- NaAsS2 (Pm): B1WC calculated direct gap Eg,dir 1.079 eV; vs measured: NaAsS2 (P21/c): band gap 2.23 eV
- In2PbBr2I2 (C2/m): DFT-LDA calculated direct gap Eg,dir 1.355 eV
- ZnBiI (Cmcm), uniaxially strained by +1.6% along [001]: PBEsol0 (remark: doubtful) calculated direct gap Eg,dir 0.955 eV
- KMgCuSe2 (P2/c): DFT-LDA calculated direct gap Eg,dir 2.067 eV
- Si3Ge7 (R3m), (0001)-plane biaxial strain: +2%: B1WC calculated direct gap Eg,dir 0.757 eV
- Rb3AgI4 (Cmmm), in the unit cell of Rb3InI4: HSE06 hybrid DFT calculated direct gap Eg,dir 3.763 eV
- CsKPdGe2 (P-6m2), (10-10)-plane biaxial strain: +2%: HSE06 hybrid DFT calculated direct gap Eg,dir 0.899 eV, strain energy Es 7.732 meV/atom, avg. in-plane stress (+ = tension) 1.356 GPa
- Be2Zn2Se3Te (R3m): HSE06 hybrid DFT calculated direct gap Eg,dir 1.898 eV, hole effective mass (harmonic mean over directions) 0.314 m0
- Ga4Al4P3As5 (Cm): r2SCAN+D3(BJ)-ATM calculated direct gap Eg,dir 1.956 eV
- RbLi2CuSe2 (I4mm): DFT-LDA calculated direct gap Eg,dir 2.525 eV
- K4H2ClBr (P2/m): evGW0@r2SCAN calculated direct gap Eg,dir 6.838 eV
- SrInAgSe3 (Cmcm), on the lattice of SrYAgSe3: HSE12+SOC calculated direct gap Eg,dir 0.903 eV
- InGaSTe2 (Cc), (001)-plane biaxial strain: -1.5%: TPSSh calculated direct gap Eg,dir 1.961 eV
- ScIn2AlN4 (Amm2), pressurized to 5 GPa: r2SCAN+rVV10 calculated direct gap Eg,dir 1.780 eV
- LuInW2O8 (P-3m1), in the unit cell of ScInW2O8: HSE06 hybrid DFT calculated direct gap Eg,dir 4.926 eV
- Zn2Y2Cu2As3P (Cm), (001)-plane biaxial strain: +2%: r2SCANh+SOC calculated direct gap Eg,dir 0.711 eV, strain energy Es 6.507 meV/atom, avg. in-plane stress (+ = tension) 2.737 GPa
- C (Fd-3m): rSCAN calculated direct gap Eg,dir 5.855 eV; vs measured: smallest direct gap 7.3 eV (ultraviolet reflectance with Kramers-Kronig analysis)
- In3GaAlP5 (R3m): r2SCAN meta-GGA calculated direct gap Eg,dir 1.174 eV
- ZrSnBr8 (P2): DFT-LDA calculated direct gap Eg,dir 1.622 eV
- Sc2AlGaW2O12 (P-3): DD-r2SCANH calculated direct gap Eg,dir 4.735 eV
- ZrSn3O8 (Pmmm): GW (G0W0 from r2SCAN) calculated direct gap Eg,dir 3.466 eV
- CdMg2SeTe2 (C222): r2SCAN meta-GGA calculated direct gap Eg,dir 1.417 eV
- InAlP2 (P-4m2): HISS+SOC calculated direct gap Eg,dir 2.400 eV; vs measured: Al0.5In0.5P (alloy, F-43m): smallest direct gap 2.61 eV (film, 6e+17 carriers per cm³, p-type cladding layer in laser structure, photoreflectance)
- Hf2ZrPbSe8 (P3m1): HISS+SOC calculated direct gap Eg,dir 1.089 eV